Within r2SCAN+D3(BJ), trigonal ReMoW$_2$S$_8$ (#156) (remark: doubtful: it includes the strain energy of another functional's geometry) is found to have an enthalpy of formation of -0.85 eV/atom.

Ge2OF2 (C2/m) was studied in rev-vdW-DF2, where its enthalpy of formation equals -1.85 eV/atom.

Within PET-OMat-S (machine-learned potential), tetragonal NiCs$_2$O$_2$ (#139) is found to have a mean atomic volume of 27.2 Å^3/atom.

monoclinic Cu$_2$AgIr (#10) (on the lattice of NiAgCu2) was studied in GGA-PBE, where its ⟨d$_{NN}$⟩ equals 2.635 Å and its ⟨d⟩ from the Ir site to its 12 NNs equals 2.652 Å.

Within SevenNet-0 (machine-learned potential), monoclinic magnesium metasilicate (MgSiO$_3$) (#8) (-0.75% biaxial strain in the (100) plane) (remark: doubtful: it relaxed to a cell whose proportions differ from the given one's by over 8%) is found to have a mean atomic volume of 10.5 Å^3/atom. As measured, unstrained MgSiO3 (Pbca) has a volume of 10.41 Å³/atom (diffraction).

orthorhombic AlBN$_2$ (#38) (at 4 GPa) was studied in vdW-DF-cx, where its mean atomic volume equals 9.5 Å^3/atom.

trigonal Al$_3$PAsSb (#156) (-2% uniaxial strain along [11-20]) was studied in GGA-PBE (remark: without LO-TO splitting), where its ω$_{max}$(Γ) equals 419 cm⁻¹.

Within GGA-PBEsol, orthorhombic Sn$_2$S$_3$Se (#44) (+2.4% uniaxial strain along [100]) is found to have a mean atomic volume of 24.2 Å^3/atom.

tetragonal LaOBiS$_2$ (+1.5% uniaxial strain along [110]) was studied in PBE+D3(BJ), where its minimum optical phonon frequency ω$_{min}$ at the Γ point (imaginary modes negative) equals -72.07 cm⁻¹.

Within GGA-PBE, monoclinic Sn$_2$GeSi$_3$N$_8$ (#6) (-1% biaxial strain in the (010) plane) is found to have a mean atomic volume of 12.6 Å^3/atom.

CsCu3S2 (P-3m1) (-4.5% uniaxial strain along [1-100]) was studied in WC, where its reciprocal of the direction-averaged inverse hole effective mass equals 0.671 m_0.

Within PET-OMAD-S (machine-learned potential), trigonal GaAl$_2$As$_2$Bi (#156) (on the lattice of GaAl2As2Sb) is found to have an elastic stiffness coefficient c$_{44}$ of 24.36 GPa, a VRH Poisson's ratio of 0.316, a longitudinal wave velocity of the polycrystalline aggregate of 4.232 km s⁻¹, an aggregate shear-wave velocity V$_S$ of 2.195 km s⁻¹ and a θ$_D$^el of 250.5 K.

HfGeSi (F222) was studied in PET-OMat-S (machine-learned potential), where its enthalpy of formation equals -0.44 eV/atom.

Within GFN1-xTB (tight binding), trigonal SiGe (#156) (+1.5% uniaxial strain along [0001], other dimensions held) is found to have a strain-induced change in total energy of 2.390 meV atom⁻¹ and a uniaxial stress (tension positive) of 2.155 GPa.

Within GGA-PBEsol, trigonal magnesium germanium nitride (MgGeN$_2$) (#156) is found to have a compression modulus of 139 GPa.

cubic FeSiAs (#216) was studied in MACE-MPA-0 (machine-learned potential), where its compression modulus equals 110 GPa.